PBEsol gives orthorhombic CdGdCsSe₃ (space group Cmcm) a largest local magnetic moment (spin contribution) of 6.892 Bohr magnetons.
PBEsol gives monoclinic Mn₂BeMgTe₄ (space group Cm) (uniaxially strained by +1.5% along [010]) a largest local magnetic moment (spin contribution) of 4.122 Bohr magnetons, a strain energy of 0.768 meV/atom and a uniaxial stress σ (positive in tension) of 0.575 GPa.
LDA predicts that tetragonal CrLaCl₂F₄ (space group I4/mmm) has a largest local magnetic moment (spin contribution) of 2.639 Bohr magnetons, a MAE per atom (> 0 for easy axis) of 0.005 meV/atom, a K_u of 0.034 MJ/m³ and an element-resolved orbital moment for the most magnetic element of -0.053 Bohr magnetons.
HISS gives triclinic Fe₄PbAs₁₀O₂₂ (space group P1̄) (+0.5% isotropic strain within the (001) plane) (remark: not the ground state) a largest local magnetic moment (spin contribution) of 4.273 Bohr magnetons.
HSE06 predicts that HgMnTe2 (space group P3m1) (remark: not the ground state) has a largest local magnetic moment (spin contribution) of 4.492 Bohr magnetons.
TASK gives tetragonal MnCsSb (space group P4/nmm) a largest local magnetic moment (spin contribution) of 4.322 Bohr magnetons. Measurements on it find an ordered moment of 4.31 μB (powder, for Mn, 10 K, neutron diffraction).
HSE06 gives hexagonal MnNb₃O₆ (space group P6₃22) a largest local magnetic moment (spin contribution) of 4.542 Bohr magnetons.
HSE06 gives cubic TaFeBa₂O₆ (space group Fm3̄m) (P4/mmm ordering, 100% unlike pairs) (remark: not the ground state) a largest local magnetic moment (spin contribution) of 4.237 Bohr magnetons.
PBEsol+U+SOC predicts that tetragonal UYO₄ (space group P4/mmm) (+2.4% equibiaxial strain in (001), other strain components zero) has a largest local magnetic moment (spin contribution) of 0.931 Bohr magnetons and a maximum magnitude of the site-projected orbital moment of 1.489 Bohr magnetons.
rVV10 predicts that monoclinic CrVCl₄I₂ (space group C2/m) (remark: not the ground state) has a largest local magnetic moment (spin contribution) of 2.730 Bohr magnetons.
HISS predicts that tetragonal CrInFCl₂ (space group P4/mmm) (collinear up-up-down state) has a largest local magnetic moment (spin contribution) of 3.119 Bohr magnetons and a total energy with respect to the solution started from parallel spins of -8.359 meV per Cr atom.
mTASK predicts that rhombohedral MnB₂GeO₆ (space group R3̄) (spin-polarized, FM) has a largest local magnetic moment (spin contribution) of 4.720 Bohr magnetons.
rVV10 gives triclinic C₆H₈Cl₆Cu₂N₄ (space group P1̄) (-2.4% equibiaxial strain in (001), other strain components zero) (remark: not the ground state) a largest local magnetic moment (spin contribution) of 0.517 Bohr magnetons, a strain energy of 3.466 meV/atom and an average in-plane stress (tensile positive) of -1.911 GPa.
LDA+U predicts that double perovskite WMnBa₂O₆ (remark: not the ground state) has a largest local magnetic moment (spin contribution) of 4.489 Bohr magnetons. Experimentally, it has an ordered moment of 4.5 μB (cubic double perovskite, for Mn, 2 K, neutron powder diffraction).
r2SCANh predicts that RbCrTe2 (space group C2/c) has a largest local magnetic moment (spin contribution) of 3.258 Bohr magnetons.
LDA predicts that tetragonal Co₂MnTa (space group P4/mmm) (collinear up-up-down state) has a largest local magnetic moment (spin contribution) of 1.389 Bohr magnetons.